Q: What does r2SCAN+U give for RbFeF5 (Cm) (remark: the magnetic order is undecided)?
A: The net magnetization is 0.57 Bohr magnetons per atom.

Q: What does r2SCANh give for inverse spinel CuFe2O4 (Imma)?
A: The E_g (r2SCANh) is 1.89 eV and the ΔE_g (smallest vertical gap minus band gap, r²SCANh) is 0.01 eV.

Q: What does r2SCAN+U give for monoclinic Ba₄Mn₂Nb₂O₁₁ (C2/m)?
A: The V/N is 14.7 Å³/atom.

Q: What does r2SCAN+U+rVV10 give for triclinic Cr₂XeF₁₀ (P-1)?
A: The mass density is 3.75 g/cm³ and the energy above the convex hull of competing phases is 3 meV per atom.

Q: What does r2SCAN+rVV10 give for tetragonal V₃Ni₄Sb₄ (I-42m)?
A: The V/N is 17.6 Å³/atom.

Q: What does HSE06 hybrid DFT give for orthorhombic NaLu₂NbO₆ (Pnnm)?
A: The calculated min. direct gap is 4.93 eV.

Q: What does GGA-PBE give for tetragonal ordered Mg₀.₅Zn₀.₅O (I4₁/amd)?
A: The shear modulus μ is 85 GPa and the elastic modulus is 216 GPa.

Q: What does r2SCAN meta-GGA give for rhombohedral IrTe₃ (R-3c)?
A: The net magnetization is 0.00 Bohr magnetons per atom.

Q: What does r2SCAN meta-GGA give for cubic Cs₂LiLaH₆ (Fm-3m)?
A: The formation energy per atom is -0.30 eV per atom.

Task: estimate the AFQMC on cohesion (against r2SCAN+rVV10) result for rhombohedral cesium germanium tribromide.
Answer: change in cohesive energy on going from DFT to auxiliary-field QMC -0.06 eV per atom

Task: estimate the r2SCAN meta-GGA result for FeIrGeAs (P21/m).
Answer: largest atomic magnetic moment 2.16 μ_B, volume magnetization μ_0M 0.00 T, modulus of the electron spin polarization P(E_F) 0.0 % and magnetic energy difference ΔE = E_other − E_FM (lowest-energy other order) -154 meV per magnetic atom

Task: estimate the r2SCAN meta-GGA result for monoclinic Cu₂MgAl₂Te₅ (C2).
Answer: V/N 28.6 Å³/atom

Q: What does r2SCAN meta-GGA give for orthorhombic tin(II) bromide (Pnnm)?
A: The net magnetization is 0.00 Bohr magnetons per atom.

Task: estimate the r2SCAN+rVV10 result for tetragonal CsZn₄BiAs₂ (P4/mmm).
Answer: net magnetization 0.00 Bohr magnetons per atom

Task: estimate the r2SCAN+U result for monoclinic KCuCo₃O₈ (C2/m).
Answer: formation energy per atom -1.03 eV per atom

Task: estimate the r2SCAN+rVV10 result for orthorhombic BaAuO₂Br (Ama2).
Answer: formation energy per atom -1.37 eV per atom

Task: estimate the G₀W₀@HSE06 result for rock-salt BaS (Fm-3m) (start: HSE06).
Answer: smallest direct quasiparticle gap from G0W0 on top of HSE06 4.23 eV and excess of the smallest direct quasiparticle bandgap over the fundamental one in one-shot GW from HSE06 0.14 eV
In the lab, it shows a smallest direct gap of 3.94 eV (NaCl structure, 2 K, at X).

Task: estimate the HSE06 hybrid DFT result for tetragonal Ag₃CrO₄Cl (P4/nmm).
Answer: calculated band-gap energy 2.16 eV

Q: What does r2SCAN meta-GGA give for Fe4Co2NiIr (P4/mmm)?
A: The formation energy per atom is -0.13 eV per atom.

Task: estimate the GGA-PBE result for hexagonal MgTa₂B₆ (P6/mmm).
Answer: mass density 9.08 g/cm³, cohesive energy 6.71 eV per atom and Fermi-level density of states 0.16 per eV per atom

Q: What does HSE06 hybrid DFT give for rhombohedral potassium hexafluoroaurate (R-3m)?
A: The calculated min. direct gap is 4.41 eV.

Q: What does r2SCAN meta-GGA give for orthorhombic Ba₄Mn₃O₁₀ (Cmce)?
A: The largest atomic magnetic moment is 2.43 μ_B, the volume magnetization μ_0M is 0.00 T and the magnetic energy difference ΔE = E_other − E_FM (lowest-energy other order) is -38 meV per magnetic atom.
Experiment gives it an ordered moment of 2.23 μB (orthorhombic, zigzag chains of face-sharing trimers, powder, for Mn, neutron diffraction).

Task: estimate the r2SCAN meta-GGA result for YCu7O12 (Im-3).
Answer: formation energy per atom -1.04 eV per atom

Q: What does GGA-PBE give for Ti2CoAl (Fm-3m)?
A: The largest atomic magnetic moment is 1.51 μ_B, the volume magnetization μ_0M is 0.00 T, the modulus of the electron spin polarization P(E_F) is 0.0 % and the magnetic energy difference ΔE = E_other − E_FM (lowest-energy other order) is -32 meV per magnetic atom.